Simulation summary

At the PBEsol level, TaNiAs in P63/mmc shows a bulk modulus of 210 GPa.
According to PBEsol, YSc3C2 in R-3m, rhombohedral has a bulk modulus of 75 GPa.
At the PBEsol+SOC level, Ti6Co4CuAg in I4/mmm, tetragonal shows a net moment of 0.30 μB per atom.
According to PBEsol, Ca2IrCuN2 in Pmmm has a density of states within about 0.2 eV of the Fermi level of 0.339 states/eV per atom, a shear modulus (Hill average) of 57.06 GPa, a Young's modulus (Hill average) of 147.1 GPa, a Drude plasma energy (mean over directions) of 4.236 eV, a resistivity times mean free path, ρλ (mean over directions) of 20.02 10⁻¹⁶ Ω m² and a Poisson's ratio (Hill average) of 0.289.
At the r2SCAN level, TiCr3N4 in Pm-3m, cubic (remark: not the ground state) shows a density of 5.891 g/cm³, a mean distance to the nearest neighbour of 2.092 Å, a lattice constant a of 4.184 Å, a mean distance from Ti to its 6 nearest neighbours of 2.092 Å and a mean distance from Cr to its 6 nearest neighbours of 2.092 Å.
According to RPA@r2SCAN, Ti3VC2N2 in P4mm, tetragonal has an energy of formation of -1.24 eV per atom.
According to HSE06, Ba2GeAl in R3m has a calculated band gap of 0.00 eV.
According to MACE-MPA-0 (machine-learned potential), ordered Ta0.5Nb1.5Mn in Fmm2, orthorhombic has a transverse speed of sound in a polycrystal of 2.181 km/s and an elastic Debye temperature of 289.9 K.
At the PBEsol level, AgSi in P2_1/m, monoclinic (on the lattice of MgSi) shows a density of states within about 0.2 eV of the Fermi level of 0.253 states/eV per atom, a mean Fermi velocity of 8.455 10⁵ m/s, a Drude plasma energy (mean over directions) of 5.243 eV and a resistivity times mean free path, ρλ (mean over directions) of 16.91 10⁻¹⁶ Ω m².
At the HSE06 level, BaCaCuAl in R3m, rhombohedral (on the lattice of BaCaCuGa) shows a calculated band gap of 0.00 eV.
At the PBEsol level, Rb2MgCdF6 in Fm-3m, cubic (+1.5% biaxial strain in the (001) plane) shows a volume of 15.4 Å³ per atom.
At the HSE06 level, ScIr3 in Pm-3m, cubic (on the lattice of VIr3) shows a density of states within about 0.2 eV of the Fermi level of 0.638 states/eV per atom and a mean Fermi velocity of 6.101 10⁵ m/s.
At the rigid-ion Morse (force field) level, Zn2SiO4 phase II shows a volume of 11.3 Å³ per atom. Measurements on Zn2SiO4 (R-3) find a volume of 12.52 Å³/atom (diffraction).
At the PBEsol level, MgHgZn3Te5 in R3m shows a volume of 30.3 Å³ per atom.
At the PBEsol level, Ca5As8 in C2/m shows a mean electron mass of 0.37 electron masses.
At the r2SCAN+rVV10 level, HfPtS3Te in P3m1, trigonal shows a volume of 22.5 Å³ per atom.